* CuPt-ordered InGaAs2 (R3m), -1.5% biaxial strain in the (0001) plane: PET-OMAD-S (machine-learned potential) V/N 25.0 Å^3/atom
* CdZnS₂ (P3m1, trigonal), +3% uniaxial deformation along [112̄0]: PW91 V/N 23.5 Å^3/atom
* alpha-gallium oxide (R3̄c, rhombohedral), +0.75% uniaxial deformation along [11̄00]: MACE-MPA-0 (machine-learned potential) V/N 10.0 Å^3/atom [measured: unstrained Ga2O3 (C2/m): volume 10.44 Å³/atom (273 K, diffraction)]
* Ta₂Nb₃MoC₆ (P3m1, trigonal), biaxial ε_∥ = -2%, (112̄0) plane: DFT-PBEsol V/N 10.5 Å^3/atom
* 1T-tantalum diselenide, biaxial ε_∥ = -1.5%, (0001) plane: r2SCAN+rVV10 V/N 21.8 Å^3/atom [measured: unstrained TaSe2 (P63/mmc): volume 21.75 Å³/atom (diffraction)]
* Y₂Ge₂Te₅ (P3m1, trigonal), P3m1 ordering, 36% unlike pairs: rVV10 V/N 32.4 Å^3/atom
* Mg₃ZnS₂Se₂ (I4/mmm, tetragonal): DFT-PBE V/N 19.0 Å^3/atom
* HgSe (Cmcm): DFT (LDA) V/N 23.5 Å^3/atom [measured: HgSe (F-43m): volume 27.98 Å³/atom (diffraction)]
* TiVCN (P4/mmm, tetragonal): DFT-r2SCAN V/N 9.3 Å^3/atom
* Si5C2Ge3 (I-4m2), +2% biaxial strain in the (001) plane: GFN1-xTB (tight binding) V/N 17.8 Å^3/atom
* CuGaCr₂Se₆ (R3, rhombohedral): MACE-MPA-0 (machine-learned potential) (remark: doubtful: it relaxed to a cell whose proportions differ from the given one's by over 8%) V/N 21.6 Å^3/atom
* Al₄PAs₃ (Pmm2, orthorhombic), biaxial ε_∥ = +1.5%, (001) plane: GFN1-xTB (tight binding) V/N 21.8 Å^3/atom